DFT results

DFT-HSE06 gives Bi14PdBr16 (space group P-1) a calculated direct band gap of 1.55 eV, a calculated fundamental gap including spin–orbit effects of 1.13 eV and a calculated spin-orbit-corrected direct band-gap energy of 1.14 eV. DFT-HSE06 gives RbMgMnCl6 (space group C2) a calculated direct band gap of 1.90 eV. DFT-HSE06 gives C14H10ClN3S (space group P-1) a calculated direct band gap of 4.05 eV and a calculated fundamental gap including spin–orbit effects of 4.05 eV. DFT-HSE06 predicts that Cs6NbP4 (space group P63mc) has a calculated direct band gap of 0.21 eV. DFT-HSE06 predicts that YbSiO3 (space group Pm-3m) has a calculated direct band gap of 1.55 eV, a calculated fundamental gap including spin–orbit effects of 0.91 eV and a calculated spin-orbit-corrected direct band-gap energy of 0.91 eV. DFT-HSE06 predicts that Na2Sr3Br8 (space group C2/m) has a calculated direct band gap of 5.54 eV, a calculated fundamental gap including spin–orbit effects of 5.43 eV and a calculated spin-orbit-corrected direct band-gap energy of 5.43 eV. DFT-HSE06 gives RbVBr3 (space group P63/mmc) a calculated direct band gap of 4.11 eV. DFT-HSE06 predicts that vacancy-ordered double perovskite rubidium hexachlorotellurate(IV) has a calculated direct band gap of 3.45 eV, a calculated fundamental gap including spin–orbit effects of 3.06 eV and a calculated spin-orbit-corrected direct band-gap energy of 3.34 eV. Measurements on it find an optical gap of 2.38 eV (300 K, diffuse reflectance). r2SCAN+rVV10 gives NaYGe2Br8 (space group P-1) a calculated direct band gap of 2.98 eV. r2SCAN+rVV10 gives RbPa2Br8 (space group P-1) a calculated direct band gap of 0.15 eV and a calculated fundamental gap including spin–orbit effects of 0.12 eV. DFT-HSE06 gives Li3Ca2PaSe6 (space group C2/m) a calculated direct band gap of 2.91 eV, a calculated fundamental gap including spin–orbit effects of 2.74 eV and a calculated spin-orbit-corrected direct band-gap energy of 2.77 eV. DFT-HSE06 gives PbBeSiO4 (space group Cm) a calculated direct band gap of 5.51 eV, a calculated fundamental gap including spin–orbit effects of 4.88 eV and a calculated spin-orbit-corrected direct band-gap energy of 5.04 eV. DFT-HSE06 gives Li3Mn4PaO12 (space group Im-3) a calculated direct band gap of 2.28 eV and a calculated fundamental gap including spin–orbit effects of 2.12 eV. DFT-HSE06 predicts that K3PaSe8 (space group I-42m) has a calculated direct band gap of 2.17 eV, a calculated fundamental gap including spin–orbit effects of 1.99 eV and a calculated spin-orbit-corrected direct band-gap energy of 2.02 eV. DFT-HSE06 predicts that ZnCoCr4O8 (space group F-43m) has a calculated direct band gap of 4.32 eV. DFT-HSE06 predicts that Na5TlO4 (space group Pbca) has a calculated direct band gap of 2.55 eV, a calculated fundamental gap including spin–orbit effects of 2.55 eV and a calculated spin-orbit-corrected direct band-gap energy of 2.55 eV.